| compound | space group | system | theory | remark | result | measured |
|---|---|---|---|---|---|---|
| trigonal HgO | P3_221, No. 154 | +1.5% biaxial strain in the (10-10) plane, other dimensions held | r2SCAN-L | - | calculated band-gap energy 1.60 eV | unstrained HgO (Pnma): band gap 2.19 eV (powder, photoconductivity) |
| MoCo2 | I41/amd | - | r2SCAN | doubtful: a missing or small moment may come from starting with too little spin, or none | near-Fermi-level density of states (DOS, window half-width ≈ 0.4 eV) 1.122 states/eV per atom | - |
| tetragonal TiS2 | P4_2/nmc, No. 137 | - | MACE-MPA-0+D3(BJ) (machine-learned potential) | - | C44 7.24 GPa; VRH Poisson's ratio 0.330 | - |
| monoclinic SrCuNiP2 | C2, No. 5 | - | PET-OMat-S (machine-learned potential) | - | average volume per atom 16.0 Å^3/atom | - |
| monoclinic ordered Nb0.3Ta0.7 | C2/m, No. 12 | on the lattice of Nb3Mo7 | TM | - | near-Fermi-level density of states (DOS, window half-width ≈ 0.2 eV) 1.203 states/eV per atom | - |
| L12 Fe3Pt | Pm-3m | - | r2SCAN | doubtful: this method may have relaxed the cell to another structure than the given one | C33 250.9 GPa; C44 27.98 GPa | - |
| tetragonal PbSn2Zn2Te5 | I4mm, No. 107 | - | PET-OMat-S (machine-learned potential) | - | E_form -0.23 eV atom⁻¹ | - |
| Zn8S5Se2Te | P3m1 | +1.5% biaxial strain in the (0001) plane | PBEsol | - | energy at which optical absorption first reaches 10 per micrometre 2.929 eV; R(589 nm) 24.32 %; real refractive index (589 nm) 2.937; extinction coefficient at 589 nm 0.153; real refractive index (193 nm) 1.980; extinction coefficient at 193 nm 2.157 | - |
| tetragonal Ir12Co2Ni | I4/m, No. 87 | -0.8% biaxial strain in the (001) plane | PBEsol+SOC | - | near-Fermi-level density of states (DOS, window half-width ≈ 0.4 eV) 1.117 states/eV per atom; maximum site-projected spin moment 1.077 μB; maximum magnitude of the site-projected orbital moment 0.042 μB | - |
| tetragonal Cs2HfClBr5 | I4mm, No. 107 | - | LDA | doubtful | directionally averaged hole effective mass (harmonic mean) 1.281 m_0 | - |
| trigonal La2Al2Pb3Ge | P3m1, No. 156 | -1.6% uniaxial strain along [11-20] | WC | - | near-Fermi-level density of states (DOS, window half-width ≈ 0.2 eV) 0.533 states/eV per atom | - |
| tetragonal AuZn2Pb | P4/mmm, No. 123 | on the lattice of AuZn2Ga | PBEsol+D3(BJ) | - | near-Fermi-level density of states (DOS, window half-width ≈ 0.2 eV) 0.301 states/eV per atom; Fermi velocity averaged over the Fermi surface 10.55 10⁵ m/s | - |